Compound	Space group	Case	measured	Method	Remark	Result
ordered In0.2Ga0.8N	Cm	Mn on the Ga site (site 3 of 4), 1-in-12 replacement	In0.2Ga0.8N (alloy, P63mc): band gap = 2.66 eV (film, 45 nm, band-edge photoluminescence peak)	BEEF-vdW	-	computed largest energy gap near the Fermi level 0.629 eV
silver indium diselenide	R-3m	Tl on the In site, 1-in-7 replacement	undoped AgInSe2 (chalcopyrite, I-42d): band gap = 1.2 eV (direct)	HISS	-	computed largest energy gap near the Fermi level 0.503 eV; computed E_gap (HOMO-LUMO) 0.503 eV
K4Ta3NbO12	Im-3m	neutral O vacancy (next to 1 Nb and 1 Ta), calculated in a cell of 40 atoms	-	HSE06	doubtful: the moment doesn't fit the electron count, so bands are partly filled on this k-mesh	computed largest energy gap near the Fermi level 2.721 eV; computed E_gap (HOMO-LUMO) 0.000 eV; total spin magnetic moment of the cell 1 Bohr magnetons; highest spin magnetic moment among all atomic sites 0.229 Bohr magnetons
TiSi7C8	Cm	neutral C vacancy (site 4 of 8), calculated in a cell of 32 atoms	-	MVS	-	computed largest energy gap near the Fermi level 1.145 eV; computed E_gap (HOMO-LUMO) 0.000 eV
CdSnWO6	P4_2nm	neutral Cd vacancy, calculated in a cell of 36 atoms	-	HSE06	doubtful: the run may have ended in a false, metastable or unconverged electronic or spin state	computed largest energy gap near the Fermi level 1.888 eV; computed E_gap (HOMO-LUMO) 0.000 eV
SrCaTi2N4	P4mm	-	-	TPSSh	-	computed largest energy gap near the Fermi level 1.583 eV; computed E_gap (HOMO-LUMO) 1.583 eV
MgCd4Se2Te3	Cm	neutral Cd vacancy (next to 4 Te), 30-atom cell	-	HSE06	doubtful: the moment doesn't fit the electron count, so bands are partly filled on this k-mesh	computed largest energy gap near the Fermi level 0.806 eV; computed E_gap (HOMO-LUMO) 0.000 eV; total spin magnetic moment of the cell 1 Bohr magnetons; highest spin magnetic moment among all atomic sites 0.165 Bohr magnetons
CuSbTe	Pnma	Fe on the Cu site, 1-in-8 replacement	-	HSE06	-	computed largest energy gap near the Fermi level 0.410 eV; computed E_gap (HOMO-LUMO) 0.410 eV; total spin magnetic moment of the cell 3 Bohr magnetons; highest spin magnetic moment among all atomic sites 3.005 Bohr magnetons